Simulation summary

Compound & Symmetry & System & Theory & Remark & Result & lab value \\
\hline
In$_4$Ga$_3$P$_6$Sb & R3m & - & r2SCAN+SOC & doubtful: it includes the strain energy of another functional's geometry & E$_{form}$ -0.4 eV atom⁻¹ & - \\
Mg$_3$Zn$_4$Te$_7$ & Cm & at the lattice parameters of Cd$_3$Zn$_4$Te$_7$ & r2SCAN meta-GGA & - & Voigt–Reuss–Hill shear modulus 18.83 GPa; Young's modulus (Voigt–Reuss–Hill average) 48.95 GPa; Voigt-Reuss-Hill Poisson ratio ν$_{VRH}$ 0.300; longitudinal acoustic velocity (polycrystalline average) 3.760 km s⁻¹; polycrystalline shear wave velocity 2.011 km s⁻¹ & - \\
LuVO$_3$ perovskite & - & under an applied pressure of 5 GPa & r2SCAN meta-GGA & - & largest local spin magnetic moment μ$_{spin}$ 1.836 Bohr magnetons & LuVO3 (distorted perovskite, Pnma) at ambient pressure: ordered moment = 1.18 μB (for V, 4.2 K, neutron diffraction) \\
Ca$_4$GaTaO$_8$ & Cmmm & - & r2SCAN meta-GGA & - & median energy of optical excitations 8.676 eV & - \\
La2Pd2AlInGa4 & Pmm2 & - & DFT (PBEsol) & without LO-TO splitting & highest Γ-point phonon frequency 303 cm⁻¹ & - \\
CClN & I4mm & under an applied pressure of 3 GPa & rVV10 & - & volume 18 Å^3/atom & CClN (Pmmn) at ambient pressure: volume = 21.63 Å³/atom (diffraction) \\
La2FeIr4Pb3 & P-4m2 & - & PET-OMat-S (machine-learned potential) & - & E$_{form}$ -0.1 eV atom⁻¹ & - \\
VMn$_2$Al$_5$ & I4/mmm & - & v2-sregTM & - & total magnetic moment per atom 0.5 μB/atom & - \\